Calculated properties

We ran r²SCAN+rVV10 on Ca3Ga2Ge [Cmcm] and found that its energy width of the hyperbolic regime is 0.17 eV, its CIE 1976 a,b chroma is 1, its perceptual lightness L* is 73, its a* value is 0.00, its CIELAB yellow-blue coordinate b* is 1 and its minimum principal-axis plasma energy ħω_p,min is 2.02 eV. We ran r²SCAN+rVV10 on NaBa4Nb3S12 [P1] and found that its bulk modulus B0 is 26 GPa. When Cu2CdSiSe4 [I-4] is calculated with r2SCAN, the heavier-carrier mean m* is 1.00 mₑ. When La2CCl [R-3m] is calculated with r2SCAN, the E_form is -1.26 eV/atom. When KYbIn5 [P4/mmm] is calculated with r2SCAN, the density is 5.90 g/cm^3, the energy relative to the most stable decomposition products is 142 meV atom⁻¹, the cohesive energy Ec is 2.38 eV/atom and the density of states at the Fermi energy is 0.56 per eV per atom. When Bi2MgI2 [R-3m] is calculated with HSE06, the calculated smallest direct gap is 0.95 eV. We ran PBEsol on Ba2NbO4 [I4/mmm] and found that its total magnetic moment per atom is 0.00 μB/atom. We ran HSE06 on NbO2F [Cc] and found that its calculated VBM–CBM gap is 4.01 eV. When NbO2F (ReO3 type, Pm-3m) is measured, the optical gap is 3.1 eV (diffuse reflectance). We ran r²SCAN's bands with HSE06's correction to the gap (with spin-orbit coupling) on Pt2TeI2 [I-4m2] (temperature: 300, doping: 19) and found that its calculated Eg with SOC (negative values indicate band overlap) is 1.21 eV. We ran the Wannier-Mott model (on r²SCAN's masses and permittivity) on Cu2AlBSe4 [I-4] and found that its effective Bohr radius of the Mott-Wannier exciton is 32.9 angstrom and its exciton binding energy in the hydrogenic Wannier model is 0.028 eV. We ran r2SCAN on Pb5Ti6O15(SeO3)2 [R-3m] and found that its E_form is -2.25 eV/atom. When Tc2RuC [P-3m1] is calculated with r2SCAN, the total magnetic moment per atom is 0.00 μB/atom. When KVOF4 [P21/c] is calculated with r²SCAN+rVV10, the calculated VBM–CBM gap is 3.77 eV. When CaCu5-type YCu5 is calculated with r2SCAN, the total magnetic moment per atom is 0.00 μB/atom. When Li2AuGa [F-43m] is calculated with r2SCAN, the volume per atom is 14.7 A^3/atom. As measured, Li2AuGa (F-43m) has a volume of 14.81 Å³/atom (diffraction). When Li3VO4 [P-43m] is calculated with HSE06, the calculated smallest direct gap is 5.55 eV. In the lab, Li3VO4 (Pmn21) shows an optical gap of 3.87 eV (single crystal, UV-visible transmission edge).